Computed values

With LAK on r2SCAN geometries, we obtain for Bi-doped InP (F-43m, 6.1×10²⁰ cm⁻³, 3.12% of P sites substituted) (ordered neutral dopants, r2SCAN+rVV10 lattice parameters of the pristine host, spin-orbit coupling neglected) (remark: the same calculation in HSE06 missed its lab check) a theoretical change in the band gap on doping (between the host-like band edges) of -0.143 eV.

Calculations on the reaction Mo((CH3)3CN)2(N(CH3)2)2* → Mo((CH3)3CN)(N(CH3)2)2* + (CH3)3CN* on Mo(110) precovered with 1.7 N(CH3)2 per nm² (slab area 1.75 × 10⁻¹⁴ cm² per cell) with r2SCAN+rVV10//rev-vdW-DF2 (remark: the same calculation in rev-vdW-DF2 missed its lab check on clean surfaces' barriers) yield an activation barrier from the adsorbed reactant of 0.14 eV, an energy of the transition state relative to the gas-phase reactant of -4.51 eV and an energy of the transition state less that on the clean surface, both relative to the gas of 0.31 eV.

With r2SCAN on r2SCAN+rVV10 geometries, we obtain for a C atom (in C2H3O2; bonded to 2 O and C) of reacted acetic acid (split into C2H3O2 (on Al) and H (on N)) on clean AlN(10-10) slab (adsorbate coverage of 1.08 per nm²) (remark: other products may be lower) a Bader charge of C (ground state) of 1.63 e.

Calculations on C14 Laves phase Os₂Lu with RPBE yield a lattice constant a of 5.3098 Å and a lattice constant c of 8.786 Å. Experiment gives it a = 5.257, c = 8.661 Å (hexagonal Laves C14, MgZn2-type, 300 K, powder XRD).